{"compound": "Li2ThN2", "space_group": "P-3", "system": "at 3 GPa", "method": "PBEsol", "lowest zone-center optical phonon frequency (negative if imaginary) [cm⁻¹]": 22.55, "average electronic part of the relative permittivity": 7.159, "directionally averaged long-wavelength refractive index": 2.675, "refractive index difference n_e − n_o": -0.396}
{"compound": "hexagonal Ta2NbP3", "space_group": "P-62m, hexagonal", "method": "PET-OMat-S (machine-learned potential)", "Hill shear modulus [GPa]": 37.69, "Young's modulus (Voigt–Reuss–Hill average) [GPa]": 104.7, "elastic stiffness coefficient c11 [GPa]": 181.9, "elastic stiffness coefficient c12 [GPa]": 150.2, "elastic stiffness coefficient c13 [GPa]": 122.5, "elastic stiffness coefficient c33 [GPa]": 264.8}
{"compound": "HfTaCSi", "space_group": "P4/mmm", "method": "PBE", "formation enthalpy [eV/atom]": -0.19}
{"compound": "NaCaFeF6", "space_group": "P-31c", "method": "PBE+U", "average volume per atom [Å³/atom]": 14.1}
{"compound": "tetragonal MnNi3Al2", "space_group": "P4/mmm, tetragonal", "system": "-2.25% uniaxial strain along [100]", "method": "r²SCAN", "density of states within about 0.2 eV of the Fermi energy [states/eV per atom]": 0.474, "spin polarization around the Fermi energy [%]": -25.25, "largest on-site spin moment [μ_B]": 3.745}
{"compound": "Mn4Fe2B", "space_group": "Fd-3m", "method": "PBE", "formation enthalpy [eV/atom]": 0.07}
{"compound": "monoclinic Ru3PtNi8", "space_group": "C2/m, monoclinic", "system": "on the lattice of Fe3PtNi8", "method": "PBE", "density of states within about 0.4 eV of the Fermi energy [states/eV per atom]": 1.638}
{"compound": "cubic MgO", "space_group": "Fm-3m, cubic", "method": "r²SCAN", "average volume per atom [Å³/atom]": 9.3, "measured": "volume = 9.34 Å³/atom (diffraction)"}
{"compound": "trigonal CdSnPbCl6", "space_group": "P312, trigonal", "method": "PBEsol", "average volume per atom [Å³/atom]": 27.9}
{"compound": "FeC2N2O2", "space_group": "C2/m", "method": "rev-vdW-DF2", "formation enthalpy [eV/atom]": -0.37}
{"compound": "cubic ordered CuI0.25Cl0.75", "space_group": "P-43m, cubic", "system": "-2% biaxial strain in the (111) plane", "method": "PBE0", "remark": "doubtful: the pseudopotential, basis or grid may have caused an error", "calculated lowest direct band-gap energy E_dir [eV]": 2.293}
{"compound": "rhombohedral ordered Ga0.5Al1.5O3", "space_group": "R3, rhombohedral", "system": "+1.8% shear strain between [11-20] and [0001]", "method": "PBE", "remark": "doubtful", "hole effective mass (harmonic mean over directions) [m_e]": 1.757}
{"compound": "monoclinic NbMoTiVO8", "space_group": "Cm, monoclinic", "method": "PBE", "remark": "doubtful", "density of states within about 0.4 eV of the Fermi energy [states/eV per atom]": 0.431, "spin polarization around the Fermi energy [%]": 22.90, "largest on-site spin moment [μ_B]": 1.224}
{"compound": "orthorhombic BaMgTi2O6", "space_group": "Pmm2, orthorhombic", "method": "MACE-MPA-0+D3(BJ) (machine-learned potential)", "Hill shear modulus [GPa]": 39.66, "Young's modulus (Voigt–Reuss–Hill average) [GPa]": 97.58, "Poisson's ratio (Hill)": 0.230, "longitudinal sound velocity v_l (polycrystalline) [km s⁻¹]": 5.042, "transverse acoustic velocity v_T in polycrystalline form [km s⁻¹]": 2.985, "Debye temperature (elastic) [K]": 416.7}
{"compound": "orthorhombic RhIr3O8", "space_group": "Cmmm, orthorhombic", "system": "+1% biaxial strain in the (001) plane", "method": "vdW-DF", "average volume per atom [Å³/atom]": 11.4}
{"compound": "vacancy-ordered double perovskite Cs2TeCl6", "space_group": "Fm-3m, cubic", "system": "+2% biaxial strain in the (001) plane", "method": "r²SCAN", "E_strain [meV/atom]": 1.461, "avg. in-plane stress (+ = tension) [GPa]": 0.335}
{"compound": "orthorhombic W2MoVS8", "space_group": "Pmm2, orthorhombic", "method": "PBE+D3(BJ)", "formation enthalpy [eV/atom]": -0.97}
{"compound": "Si2ZrO6", "space_group": "Immm", "method": "PBEsol", "formation enthalpy [eV/atom]": -2.32}
{"compound": "orthorhombic MgGeN2", "space_group": "Pna2_1, orthorhombic", "method": "r²SCAN", "formation enthalpy [eV/atom]": -0.73}
{"compound": "orthorhombic LaHfPt2", "space_group": "Amm2, orthorhombic", "method": "PET-OMAD-S (machine-learned potential)", "bulk modulus [GPa]": 101}
{"compound": "monoclinic ordered Al0.25Ga0.75N", "space_group": "Cm, monoclinic", "system": "+3% shear strain between [001] and [010]", "method": "PBE0@PBE", "calculated lowest direct band-gap energy E_dir [eV]": 4.496, "measured": "Al0.25Ga0.75N (alloy, P63mc): band gap = 3.95 eV (film, 106 nm, 300 K, spectroscopic ellipsometry)"}
{"compound": "tetragonal ZrS2", "space_group": "P4_2/nmc, tetragonal", "method": "PET-OMAD-S+D3(BJ) (machine-learned potential)", "average volume per atom [Å³/atom]": 19.4}
{"compound": "rhombohedral Ge2C3", "space_group": "R-3m, rhombohedral", "system": "at 3 GPa", "method": "LDA", "density of states within about 0.2 eV of the Fermi energy [states/eV per atom]": 0.166}
{"compound": "WMoS3Se", "space_group": "P3m1", "system": "-3% uniaxial strain along [0001]", "method": "HSE06@PBE", "calculated electronic band gap [eV]": 1.03}
{"compound": "orthorhombic KLi2AuO2", "space_group": "Imm2, orthorhombic", "method": "r²SCAN+D4", "calculated lowest direct band-gap energy E_dir [eV]": 0.996}
{"compound": "TaTiSi2", "space_group": "Pmc21", "method": "PET-OMat-S (machine-learned potential)", "remark": "without LO-TO splitting", "maximum zone-center phonon frequency (no LO-TO splitting) [cm⁻¹]": 447}
{"compound": "tetragonal NbAs", "space_group": "I4_1md, tetragonal", "system": "+2% biaxial strain in the (001) plane, other dimensions held", "method": "PBEsol", "remark": "without LO-TO splitting", "maximum zone-center phonon frequency (no LO-TO splitting) [cm⁻¹]": 251, "measured": "NbAs (I41md): highest zone-centre phonon = 268 cm⁻¹ (at room temperature, by Raman spectroscopy, on a single crystal)"}
{"compound": "rock-salt SnTe", "system": "-3% biaxial strain in the (001) plane", "method": "PBE", "calculated electronic band gap [eV]": 0.00, "measured": "unstrained SnTe (rock-salt, Fm-3m): band gap = 0.3 eV (0 K, direct)"}
{"compound": "monoclinic HfSi2O6", "space_group": "C2, monoclinic", "method": "r²SCAN", "remark": "doubtful: it includes the strain energy of another functional's geometry", "formation enthalpy [eV/atom]": -3.22}
{"compound": "rhombohedral LiInCl2", "space_group": "R-3m, rhombohedral", "system": "at 9 GPa", "method": "r²SCAN+D4", "calculated electronic band gap [eV]": 0.75}
{"compound": "orthorhombic ZrCSi", "space_group": "Fdd2, orthorhombic", "system": "at 1.5 GPa", "method": "PET-OMAD-S (machine-learned potential)", "average volume per atom [Å³/atom]": 14.0}
{"compound": "GeS", "system": "two-dimensional (2D) nanosheet, +2% biaxial strain in its plane", "method": "rVV10", "electron affinity (EA) [eV]": 3.39}